According to DFT-HSE06, Hg2Zn3Se4Te [R3m] has a volume of 26.8 Å³ per atom. According to DFT-PBEsol, Ba2Au4AlGaGe2 [#21] has a volume of 22.4 Å³ per atom. According to PET-MAD-S 1.6 (machine-learned potential), Ta5MoPt2 [P-4m2] has a volume of 16.8 Å³ per atom. According to rVV10, α-HgS (+1.6% biaxial strain in the (11-20) plane) has a lowest optical phonon at the zone centre (negative if imaginary) of 34.12 cm⁻¹. At the DFT-PBEsol level, Zr4C3N [P4/mmm] shows an energy of formation of -1.21 eV per atom. According to PET-MAD-S 1.6 (machine-learned potential), Al3P2As [#44] (remark: without LO-TO splitting) has a top optical phonon of 429 cm⁻¹. According to PET-MAD-S 1.6+D3(BJ) (machine-learned potential), Hg4SSe2Te [#121] has a bulk modulus of 49 GPa. At the DFT-HSE06 level, kiddcreekite Cu6SnWS8 shows a computed band gap of 1.81 eV. According to DFT-r2SCAN, Mg4SSeTe2 [#156] has a volume of 28.9 Å³ per atom. At the DD-PBE0 level, Mg3N2 [#167] (-0.5% uniaxial strain along [0001]) shows a computed band gap of 2.41 eV. Measurements on unstrained Mg3N2 (Ia-3) find a band gap of 2.8 eV. At the MACE-MPA-0 (machine-learned potential) level, LuZr3N4 [Pm-3m] shows a lowest optical phonon at the zone centre (negative if imaginary) of 152.6 cm⁻¹. According to SG4, Cu3P [#182] has a volume of 13.6 Å³ per atom. Measurements on Cu3P (P63cm) find a volume of 12.48 Å³/atom (diffraction). At the DFT (LDA) level, SrCaMo2O8 [#82] shows a shear modulus (Hill average) of 36.59 GPa, a Young's modulus (Hill average) of 96.43 GPa, a highest zone-centre vibration of the computed cell of 896.9 cm⁻¹, an energy of mixing from CaMoO4 and SrMoO4 in the I41/a structure of 8.051 meV/atom, a Poisson's ratio (Hill average) of 0.318 and a longitudinal speed of sound in a polycrystal of 5.350 km/s. At the r2SCAN+D3(BJ) level, LiZrIrSn [#216] shows an energy of formation of -0.89 eV per atom. At the DFT-PBEsol level, HfZr3Ni2 [P4mm] shows an elastic constant C33 of 174.9 GPa, an elastic constant C44 of 57.24 GPa, a Poisson's ratio (Hill average) of 0.336, a longitudinal speed of sound in a polycrystal of 4.753 km/s, a transverse speed of sound in a polycrystal of 2.363 km/s and an elastic Debye temperature of 302.4 K. At the SG4 level, scheelite-type ScVO4 [I41/a] (-1.5% biaxial strain in the (001) plane) shows an energy relative to the unstrained cell of 5.428 meV/atom and a mean in-plane stress, positive in tension of -5.432 GPa. According to rVV10, Li2TeBr6 [R-3] has a bulk modulus of 18 GPa. At the GFN1-xTB (tight binding) level, InAl3P3As [#25] (+1.5% biaxial strain in the (001) plane, other dimensions held) shows an energy relative to the unstrained cell of 4.689 meV/atom and a mean in-plane stress, positive in tension of 2.144 GPa. According to PET-OMat-S+D3(BJ) (machine-learned potential), Li2BaTe2 [#164] has a lowest optical phonon at the zone centre (negative if imaginary) of 70.97 cm⁻¹. At the DFT-PBEsol level, AgAlSiS4 [#82] (-0.5% biaxial strain in the (001) plane) shows a volume of 21.3 Å³ per atom. At the SCAN+rVV10 level, TlAlPAs [#160] shows a hole mass (harmonic mean over directions) of 0.093 m_e. According to HSE03, NiAs-type SnCu (+2.4% biaxial strain in the (10-10) plane, other dimensions held) has an energy relative to the unstrained cell of 11.76 meV/atom and a mean in-plane stress, positive in tension of 3.757 GPa. At the PET-OMAD-S (machine-learned potential) level, Sc2Al2AsS3 [#44] shows an energy of formation of -1.12 eV per atom. At the PBEsol+DMFT level, BaVN3 [#63] shows a largest lasting moment of a d shell in the paramagnet of 0.033 μB and a largest instantaneous moment of a d shell of 1.630 μB.